Computed values

DFT (r2SCAN) gives rhombohedral In2O3 [R3m, #160] (remark: without LO-TO splitting) an ω_max(Γ) of 612 1/cm. When In2O3 (cubic bixbyite, Ia-3) is measured, the highest zone-centre phonon is 636.2 cm⁻¹ (single crystal, 10 K, Raman spectroscopy).

DFT (PBEsol) gives trigonal Be3Zn5S8 [P3m1, #156] a hole effective mass (harmonic mean over directions) of 0.534 mₑ, an arithmetic mean of the Voigt and Reuss shear moduli of 40.83 GPa, a Young's modulus (Voigt–Reuss–Hill average) of 105.4 GPa, a C11 of 136.6 GPa and a C12 of 58.47 GPa.

r2SCAN-L gives NbV3C4 [Pm-3m] an E_f of -0.53 eV per atom.

hybrid DFT (HSE06) predicts that monoclinic Fr2Na3BrCl4 [Cm, #8] (remark: doubtful: it includes the strain energy of another functional's geometry) has a ΔH_mix relative to Fr2Na3Br5 (C2/m) and Fr2Na3Cl5 (C2/m) of 3.292 meV per atom.

SOGGA gives hexagonal VZr2 [P6/mmm, #191] (remark: without LO-TO splitting) an ω_max(Γ) of 191 1/cm.

DFT (PBEsol) predicts that CaC2-type YC2 (+1% [110] uniaxial strain) has a cell volume per atom of 13.6 Å^3/atom. In experiments on unstrained YC2 (I4/mmm), the volume is 13.95 Å³/atom (diffraction).

vdW-DF2 predicts that orthorhombic Fe2NiSi [Imm2, #44] has a magnetic moment per atom of 1.21 μB/atom. Measurements on Fe2NiSi (inverse Heusler, Hg2CuTi type, F-43m) find a saturation moment per atom of 1.025 μB (SQUID magnetometry).

mBEEF predicts that tetragonal Cs2GeCl2Br2 [I4/mmm, #139] has a cell volume per atom of 37.6 Å^3/atom.

HSE06+D3(BJ) gives trigonal TaPt2S3Se3 [P3m1, #156] (-0.8% [1-100] uniaxial strain) a calculated E_g of 0.00 eV.

DFT (r2SCAN) gives rock-salt BaTe [Fm-3m] (-1.5% biaxial strain in the (001) plane) an energy relative to the unstrained structure of 5.573 meV per atom and a mean biaxial stress (tension positive) of -1.334 GPa.

DFT (r2SCAN) predicts that monoclinic CdMg2SO2 [Cm, #8] has an E_f of -1.89 eV per atom.

r2SCAN+D3(BJ) predicts that LaNbSe4 [I41/a] has a calculated E_g (direct) of 1.067 eV.

MACE-MPA-0+D3(BJ) (machine-learned potential) gives hexagonal Ca3BSbO3 [P6_3/mmc, #194] a C44 of 32.56 GPa, a ν_VRH of 0.245, a polycrystalline longitudinal sound velocity of 5.901 km s⁻¹, a speed of sound (shear waves, polycrystal) of 3.429 km s⁻¹ and a Debye temperature Θ_D from the average sound velocity of 434.7 K.

hybrid DFT (HSE06) gives orthorhombic TiNbB4 [Pmma, #51] (superlattice, 2/2 stacking) a calculated E_g of 0.00 eV.

MVS gives monoclinic ordered KAl0.5In0.5O2 [P2/m, #10] (remark: doubtful) a hole effective mass (harmonic mean over directions) of 1.548 mₑ.

DFT (r2SCAN) gives BaHfP2O8 [P-3m1] a calculated E_g of 5.14 eV.